Simulation summary

- CdZn₄S₃Te₂ in Imm2: HSE calculated E_gap 1.56 eV
- RbKMg6Cd2P6 in Fmm2: RS-DDH calculated E_gap 1.96 eV
- Sc₄InC₂S in P6̄m2, (112̄0) surface plane, slab thickness = 5.0 Å: vdW-DF3-opt1 calculated E_gap 0.00 eV
- Sc2Pt4AlSi in Amm2, (010) surface, 8.8 Å film: HSE calculated E_gap 0.00 eV
- V₁₀Mo in C2/m, (100) surface plane, slab thickness = 10.6 Å: LDA calculated E_gap 0.00 eV
- LiC2HO2 in P-1, (010) surface, 9.4 Å film: HSE06@PBE calculated E_gap 4.47 eV
- MgBe₂P₂ in P3̄m1, (112̄0) surface plane, slab thickness = 5.4 Å: WC calculated E_gap 0.71 eV
- TaRh₂Al in P4/mmm: r²SCAN calculated E_gap 0.00 eV
- Pt₅Al in Cmmm: r2SCAN+SOC calculated E_gap 0.00 eV
- GeTe in P212121: HSE03 calculated E_gap 0.64 eV [experiment: GeTe (distorted rock salt, R3m): band gap = 0.6 eV]
- millerite (NiS) in R3m, (11-20) surface, 18.8 Å film: GGA-PBEsol calculated E_gap 0.00 eV [experiment: bulk NiS (hexagonal NiAs-type, low-temperature phase, P63/mmc): band gap = 0.15 eV (single crystal, optical reflectivity)]
- CaZn₂Al₂, (100) slab, approximately 8 Å thick, with Si on the outermost Al sites: HSE calculated E_gap 0.00 eV
- Na3CrSiCO7 in P21/m: HISS calculated E_gap 5.99 eV
- GeSiO4 in P-421m, (001) surface, 16.7 Å film: HSE06@PBE calculated E_gap 2.92 eV
- SrPtSn₃ in Fmm2: r²SCAN calculated E_gap 0.00 eV
- tungsten dinitride (WN₂) in P6₄22, (101̄1) surface plane, slab thickness = 15.8 Å: r²SCAN calculated E_gap 0.41 eV
- Pt₄Se₃S in Pm3̄m: GFN1-xTB (tight binding) calculated E_gap 0.00 eV
- Mn₃Co₄Ga in I4/mmm, (100) surface plane, slab thickness = 7.9 Å: HSEsol calculated E_gap 0.00 eV
- Al2BAs3 in Imm2, (010) surface, 11.4 Å film: HSE calculated E_gap 1.21 eV
- TiMoC2 in R-3m, (10-10) surface, 3.5 Å film: N12-SX calculated E_gap 0.00 eV
- HfTaSe4 in P-1: rev-vdW-DF2 calculated E_gap 0.00 eV
- Mg₂Ag₃In in P3̄m1: r2SCAN+D3(BJ)-ATM calculated E_gap 0.00 eV
- Sc₄Bi₂O in I4/mmm, (100) surface plane, slab thickness = 10.7 Å: HISS calculated E_gap 0.00 eV
- NaCd₂InS₄ in Cm: HSE calculated E_gap 2.32 eV
- LaTaN₂O in Pmc2₁, (110) surface plane, slab thickness = 9.9 Å: HISS calculated E_gap 3.32 eV [experiment: bulk LaTaN2O (phase not stated): optical gap = 2.0 eV (powder, diffuse reflectance onset)]
- TiMoAl2 in Imm2, (100) surface, 12.2 Å film: GGA-PBEsol calculated E_gap 0.00 eV
- Ti2Au in I4/mmm, (001) surface, 16.7 Å film: HSE calculated E_gap 0.00 eV
- LaCo₂ in P6/mmm, (112̄0) surface plane, slab thickness = 3.9 Å: HSE calculated E_gap 0.00 eV
- K₅AuCl₄ in C2/m, (010) surface plane, slab thickness = 6.7 Å: HSE calculated E_gap 3.55 eV
- BiSb₃Se₄Te₂ in Cm: r2SCAN+D3(BJ)-ATM calculated E_gap 0.72 eV
- InSn3Bi in P21/m: HISS+SOC calculated E_gap 0.00 eV
- antimony trisulfide (Sb₂S₃) in P2₁/c, 2D form, 2 monolayers: r2SCAN+D3(BJ) calculated E_gap 1.99 eV [experiment: bulk Sb2S3 (antimonite, Pnma): band gap = 1.7 eV]